We ran r2SCAN+rVV10+SOC on tetragonal Ti3In [#123] and found that its mean atomic volume is 17.9 Å³/atom.
We ran DFT (PBEsol) on tetragonal Ru3Pt2CuAl2 [#123] and found that its mean atomic volume is 13.6 Å³/atom.
We ran MS0 on rhombohedral CaSnN2 [#166] and found that its mean atomic volume is 13.2 Å³/atom.
Experiment gives BeH2 (Ibam) a volume of 8.09 Å³/atom (diffraction). When BeH2 [I-42d] is calculated with DFT (PBEsol), the mean atomic volume is 7.6 Å³/atom.
When Nb3V5Pd [Imm2] is calculated with BEEF-vdW, the mean atomic volume is 15.3 Å³/atom.
As measured, ZnSiO3 (C2/c) has a volume of 11.05 Å³/atom (diffraction). We ran DFT (PBEsol) on orthorhombic ZnSiO3 [#62] and found that its mean atomic volume is 8.3 Å³/atom.
We ran DFT (PBEsol) on Zr2Nb9 [C2/m] and found that its mean atomic volume is 18.2 Å³/atom.
Experimentally, Cu2ZnGeSe4 (I-42m) has a volume of 21.73 Å³/atom (diffraction). We ran MACE-MPA-0 (machine-learned potential) on monoclinic Cu2ZnGeSe4 [#5] and found that its mean atomic volume is 22.6 Å³/atom.
When tetragonal RuPt5Pd4 [#123] is calculated with DFT (PBEsol), the mean atomic volume is 14.6 Å³/atom.
When orthorhombic Pd2Mn2PtNi2 [#38] is calculated with DFT (PBEsol) (remark: not the ground state), the mean atomic volume is 13.2 Å³/atom.
When Fe3Ni [Immm] is calculated with DFT (PBEsol), the mean atomic volume is 11.1 Å³/atom.
We ran DFT (PBEsol) on Mg2HgZnSe4 [I-42m] and found that its mean atomic volume is 25.8 Å³/atom.
We ran r2SCAN meta-GGA on trigonal Ni3Cu5In4 [#164] and found that its mean atomic volume is 14.2 Å³/atom.
We ran r2SCAN meta-GGA on monoclinic InGa7Al2As2Sb8 [#6] and found that its mean atomic volume is 28.4 Å³/atom.
Measurements on BAs (F-43m) find a volume of 13.63 Å³/atom (diffraction). We ran DFT (PBEsol) on c-BAs and found that its mean atomic volume is 13.6 Å³/atom.
Experiment gives ZnO (P63mc) a volume of 11.90 Å³/atom (298 K, diffraction). When rock-salt ZnO is calculated with vdW-DF3-opt2, the mean atomic volume is 9.9 Å³/atom.
When Ca6ZnGa [I4/mmm] is calculated with r2SCAN meta-GGA, the mean atomic volume is 33.3 Å³/atom.
When Ga5BAs6 [Pm] is calculated with PET-OMAD-S (machine-learned potential), the mean atomic volume is 21.0 Å³/atom.
When Sr2Sb2Te [I4/mmm] is calculated with SevenNet-0 (machine-learned potential), the mean atomic volume is 34.7 Å³/atom.
When Sn2PbCdS4 [P4/mmm] is calculated with BLYP, the mean atomic volume is 26.7 Å³/atom.
We ran DFT (PBEsol) on Mg2TeSO8 [P-4m2] and found that its mean atomic volume is 23.0 Å³/atom.
When tetragonal Nb5Cr4Al [#123] is calculated with SevenNet-0 (machine-learned potential), the mean atomic volume is 15.3 Å³/atom.
When Ba2Cu2Cd2S5 [C2/m] is calculated with DFT (PBEsol), the mean atomic volume is 22.1 Å³/atom.
When orthorhombic Li2BeGe [#44] is calculated with r2SCAN meta-GGA, the mean atomic volume is 12.3 Å³/atom.